- CuSiF6 (space group P-1), neutral F vacancy (site 1 of 3), 32-atom cell, from the pure elements: r2SCAN (remark: doubtful) defect formation energy 3.54 eV
- tetragonal CoRuSc2(110) (space group P4/mmm), 11.1 Å film: HISS computed band gap 0.00 eV
- rock-salt HfC (space group Fm-3m), Gd substituting for Hf, 1 in 16: r2SCAN density of states within about 0.4 eV of the Fermi level 0.151 states/eV per atom, spin polarisation near the Fermi level 0.61 %, net spin moment of the cell 6.871 μB, largest spin moment on one atom 6.914 μB
- monoclinic Ni5Fe2(110) (space group C2/c), 8.0 Å film: PBEsol density of states within about 0.2 eV of the Fermi level 1.014 states/eV per atom, spin polarisation near the Fermi level -64.97 %, largest spin moment on one atom 2.857 μB
- In2GaAl3Sb6 (space group P-4m2), neutral Sb-on-In antisite, 24-atom cell, from the pure elements: HSE06 (remark: doubtful: it includes the strain energy of another functional's geometry) defect formation energy 1.88 eV
- Ag2CdSiS2Se2 (space group Fmm2), (110) surface, 11.3 Å film: r2SCAN ionization energy 6.10 eV
- Cs3GeF7 (space group P4/mbm), Sb substituting for Ge, 1 in 4: HSE06 computed widest gap near the Fermi level 2.636 eV, computed gap between filled and empty levels 1.693 eV, net spin moment of the cell 1 μB, largest spin moment on one atom 0.231 μB
- hexagonal InCu3(0001) (space group P6_3/mmc), 8.6 Å film: HSE06 (remark: doubtful: it includes the strain energy of another functional's geometry) surface energy 1.00 J/m2
- Pb2Sn2SeTe3 (space group R-3m), neutral H interstitial, 32-atom cell, from the pure elements: r2SCAN defect formation energy 1.37 eV
- tetragonal Ni2RhIr (space group I-4m2), Au substitutional on Rh, 1 in 9: PBEsol density of states within about 0.4 eV of the Fermi level 1.380 states/eV per atom
- rhombohedral In3N2P (space group R3), neutral P monovacancy (site 1 of 2), 24-atom cell, from the pure elements: r2SCAN defect formation energy 1.86 eV
- tetragonal MoW5Nb4 (space group P4/mmm), Ta substitutional on Nb (site 1 of 2), 12.5% Ta: r2SCAN density of states within about 0.4 eV of the Fermi level 0.563 states/eV per atom
- monoclinic ReMoS3Se (space group Cm): r²SCAN+SOC density of states within about 0.2 eV of the Fermi level 0.470 states/eV per atom
- tetragonal Fe2NpSi2(100) (space group I4/mmm), 3.9 Å film: PBEsol+SOC (remark: doubtful) density of states within about 0.2 eV of the Fermi level 1.082 states/eV per atom, largest spin moment on one atom 1.038 μB, largest orbital moment on one atom, in size 0.512 μB
- orthorhombic PbSnInFe3 (space group Amm2): PBEsol Poisson's ratio (Hill average) 0.261, longitudinal speed of sound in a polycrystal 4.286 km/s, transverse speed of sound in a polycrystal 2.436 km/s, elastic Debye temperature 308.8 K
- tetragonal Cr8W(110) (space group I4/mmm), 6.1 Å film: WC (remark: doubtful: it includes the strain energy of another functional's geometry) surface energy 3.82 J/m2
- zinc-blende ZnS (space group F-43m), Re substituting for Zn, 1 in 16: vdW-DF2 (remark: doubtful) substitution energy 4.36 eV
- monoclinic Ga3B3NAs5 (space group P2), neutral interstitial N, 24-atom cell, from the pure elements: r²SCAN+rVV10 (remark: doubtful) defect formation energy 0.36 eV
- Cu2SnS3, (010) film, about 11 Å thick (on the ordered crystal's own axes), with Se for the outermost S: HSE06 computed smallest direct gap 0.818 eV
- hexagonal AlCa3Na3As4 (space group P6_3mc): r2SCAN lattice constant a 9.391 Å, lattice constant c 7.194 Å; vs observed: a = 9.399, c = 7.21 Å (diffraction)
- Ga4AlAs4Sb (space group R3m), Zn substituting for Al, 1 in 4: r2SCAN computed widest gap near the Fermi level 0.338 eV, computed gap between filled and empty levels 0.000 eV
- tetragonal ZnRh2Ir(100) (space group I-4m2), 7.6 Å film: HSE06 computed band gap 0.00 eV
- tetragonal In7Sr2Ge (space group P-4m2), neutral interstitial Sr, 30-atom cell: PBEsol density of states within about 0.4 eV of the Fermi level 0.424 states/eV per atom
- cubic AlNaFr2Cl6(110) (space group Fm-3m), 10.9 Å film: sX-LDA ionization energy 7.39 eV